According to BEEF-vdW, Pb2Nb2O3(SeO3)4 [C2/c] has a lattice constant a of 26.987 Å, a unit-cell edge length b of 7.242 Å, a unit-cell edge length c of 7.934 Å and a lattice angle β of 94.40 °.
At the MS2 level, chalcopyrite CdGeAs2 shows a lattice constant a of 5.937 Å and a unit-cell edge length c of 11.236 Å. As measured, it has a = 5.943, c = 11.217 Å (chalcopyrite, 298 K).
According to B3LYP, LaNi12B6 [Cmc21] has a lattice constant a of 9.637 Å, a unit-cell edge length b of 7.459 Å and a unit-cell edge length c of 11.143 Å. Experimentally, it has a = 9.598, b = 7.414, c = 11.075 Å (diffraction, on the paper's own axes).
According to DFT (PBEsol), alpha-CdSO4 [Pmn21] has a lattice constant a of 6.525 Å, a unit-cell edge length b of 4.732 Å and a unit-cell edge length c of 4.766 Å. When it is measured, a = 6.558, b = 4.698, c = 4.719 Å (diffraction, on the paper's own axes).